Calculated properties

Calculations on a neutral vacancy on the Se sublattice in trigonal ordered Hf0.5Zr0.5SeTe (P-3m1, trigonal) (24-atom cell) with rev-vdW-DF2 yield a DOS near EF (about ±0.4 eV) of 0.494 states/eV per atom.
With rev-vdW-DF2, we obtain for an atomically thin sheet of monoclinic Pt3SSe5 (Cm, monoclinic) (2 layers) (remark: doubtful) an electron affinity (EA) of 4.92 eV.
Calculations on an atomically thin sheet of tetragonal LaBiO2I2 (P4mm, tetragonal) (3 layers) with HSE06@PBE yield a calculated Eg of 1.56 eV.
With r²SCAN+D3(BJ), we obtain for an atomically thin sheet of monoclinic ordered W0.5Mo0.5SSe (Cm, monoclinic) (3 layers) (remark: doubtful) a VBM depth below vacuum of 4.01 eV.
Calculations on MoPBr (P63mc) with PET-MAD-S 1.6+D3(BJ) (machine-learned potential) yield an arithmetic mean of the Voigt and Reuss shear moduli of 32.68 GPa, an E_VRH of 81.56 GPa, an elastic stiffness coefficient c11 of 167.8 GPa, an elastic stiffness coefficient c12 of 33.01 GPa, an elastic stiffness coefficient c13 of 16.10 GPa and an elastic stiffness coefficient c33 of 68.58 GPa.
With PBE, we obtain for a neutral Li-on-Pb antisite (next to 13 Li and 1 Pb) in orthorhombic Li7Pb2 (Cmmm, orthorhombic) (36-atom cell, Pb-rich) an E_f of 1.58 eV.
With PET-OMat-S+D3(BJ) (machine-learned potential), we obtain for t-HfO2 an atomic volume of 11.0 A^3/atom. Measurements on HfO2 (P21/c) find a volume of 11.53 Å³/atom (diffraction).
With PBE+D3(BJ), we obtain for a neutral S-on-Se antisite (site 1 of 4) in NbW3S4Se4 (Pm) (24-atom cell) an average nearest-neighbor outward relaxation at the defect site of -0.024 Å and a max. displacement of host atoms of 0.034 Å.
With r2SCAN, we obtain for GaAlN2 (P3m1) (remark: doubtful: it includes the strain energy of another functional's geometry) a formation energy per atom of -1.10 eV per atom.
With AM05, we obtain for a rhombohedral ordered W0.8Mo0.2(0001) slab (R-3m, rhombohedral) (13.6 Å film) a DOS near EF (about ±0.2 eV) of 0.561 states/eV per atom.
With HSE06@PBE, we obtain for a 4H-SiC(10-10) slab (P63mc, hexagonal) (10.7 Å film, hydrogen-capped) a calculated direct gap Eg,dir of 3.578 eV. As measured, bulk SiC (3C, F-43m) has a smallest direct gap of 6.0 eV (298 K).
Calculations on an orthorhombic TiNiSi2(100) slab (Pmmn, orthorhombic) (5.8 Å film) with PBE yield a calculated Eg of 0.00 eV.
With r²SCAN+rVV10, we obtain for a sheet of Sb2S3 (C2/m) (2 layers) a VBM depth below vacuum of 6.06 eV.
Calculations on a neutral vacancy on the S sublattice (site 2 of 3) in trigonal TiSnS3Se (P3m1, trigonal) (24-atom cell) with LDA (remark: doubtful: the moment doesn't fit the electron count, so bands are partly filled on this k-mesh) yield a total magnetization of the cell of 1.126 μ_B and a maximum local spin moment of 0.279 μ_B.
With PBE+D3(BJ), we obtain for I substituting for Te (site 4 of 4) in Sb2SeTe2 (Cm) (25% I) a cell length a of 19.59 Å, a length of lattice vector b of 4.130 Å, a c-axis length of 7.650 Å, a mean distance between the dopant and its 6 nearest neighbours of 3.225 Å and a relative change in volume per atom of 3.227 %.
With PBE, we obtain for an O dopant on a N site in rhombohedral Sr2NCl (R-3m, rhombohedral) (under +1% of biaxial strain in the (0001) plane, 1 in 7) (remark: doubtful: it includes the strain energy of another functional's geometry) a substitution energy of -2.86 eV.
With PW91, we obtain for a tetragonal SnP(100) slab (9.7 Å film) a vacuum work function of 4.80 eV.
Calculations on trigonal InAl2Sb3 (P3m1, trigonal) with LDA yield a calculated Eg of 0.78 eV.
Calculations on monoclinic ordered In0.25Ga0.75Se (Cm, monoclinic) with PET-OMat-S+D3(BJ) (machine-learned potential) yield a lowest ω_opt(Γ) (< 0 if imaginary) of 48.15 cm-1.
With SCAN, we obtain for an orthorhombic GeSi5(100) slab (Imm2, orthorhombic) (3.9 Å film, hydrogen-capped) an electron affinity (EA) of 2.95 eV.
Calculations on a neutral vacancy on the N sublattice (site 1 of 2) in hexagonal BN (P-6m2, hexagonal) (48-atom cell, B-rich) with rev-vdW-DF2 yield an E_f of 5.13 eV.
Calculations on a Ru(0001) slab (17.0 Å film) with WC yield a vacuum work function of 5.30 eV. Experimentally, it has a work function of 5.4 eV (hcp, single crystal, (0001) face).
Calculations on monoclinic Ta4NbMo3C6 (Pm, monoclinic) with PET-OMat-S (machine-learned potential) yield an arithmetic mean of the Voigt and Reuss shear moduli of 124.9 GPa, an E_VRH of 324.8 GPa, a maximum zone-centre vibrational frequency of the computational cell of 688.5 cm-1 and an enthalpy of mixing ΔH_mix from the R3m end members Ta2Nb2C3 and Ta2Mo2C3 of -33.38 meV atom⁻¹.
With PBEsol, we obtain for a trigonal ordered Cd0.5Zn0.5O(11-20) slab (P3m1, trigonal) (3.4 Å film) a VBM depth below vacuum of 5.96 eV.